DFT results

SrCuO4 in No. 2 by r²SCAN => V/N 13.1 Å³/atom
Ta2NbB4 in No. 1 by PBEsol => V/N 10.2 Å³/atom
Hf3AlP in No. 63 by PBEsol => V/N 19.3 Å³/atom
CuGaSe2 in No. 121 by PET-MAD-S 1.6 (machine-learned potential) => V/N 23.9 Å³/atom; vs lab value: CuGaSe2 (I-42d): volume = 21.76 Å³/atom (293 K, diffraction)
Sr2AgZn in No. 6 by BEEF-vdW => V/N 33.1 Å³/atom
BiRhBr6 in No. 5 by r²SCAN+D3(BJ) => V/N 31.1 Å³/atom
SiS in No. 36 by HSE06+D3 => V/N 22.8 Å³/atom
Sr2HfBiO6 in No. 14 by r²SCAN+rVV10 => V/N 14.4 Å³/atom
Ti4CuBi2 in No. 140 by PBEsol => V/N 18.9 Å³/atom
CdTa2O6 in C2/m by MS-PBEl => V/N 13.8 Å³/atom
YHBrI in No. 160 by HSE06+D3 => V/N 24.9 Å³/atom
CoPtIr2Ge2Si6 in No. 6 by r²SCAN => V/N 15.2 Å³/atom
Ca3SiO in Imma by SevenNet-l3i5 (machine-learned potential) => V/N 21.1 Å³/atom; vs lab value: Ca3SiO (Pnma): volume = 20.98 Å³/atom (diffraction)
Al2B2N3As in No. 8 by PBEsol => V/N 12.3 Å³/atom
Sr4Ni2Pt6Si7Ge in No. 121 by MACE-MPA-0 (machine-learned potential) => V/N 18.4 Å³/atom
VP2S6 in No. 146 by rVV10 => V/N 21.5 Å³/atom
Ni6In2SnSb in No. 187 by PBEsol => V/N 15.2 Å³/atom
Zn2CdHgSe4 in No. 121 by Stillinger-Weber (force field) => V/N 25.2 Å³/atom
Pt5Te in No. 12 by PBEsol => V/N 16.1 Å³/atom
Y2Ag2ZrTiS8 in No. 12 by HSE06 => V/N 22.9 Å³/atom
HfPtPdCu in No. 119 by PET-MAD-S 1.6 (machine-learned potential) => V/N 15.2 Å³/atom
Mg2Pd4In3 in No. 164 by SevenNet-0 (machine-learned potential) => V/N 18.0 Å³/atom
Sr3Fe2SnO9 in No. 164 by PBEsol => V/N 11.8 Å³/atom
ScZrIrCo in No. 216 by PBEsol => V/N 16.1 Å³/atom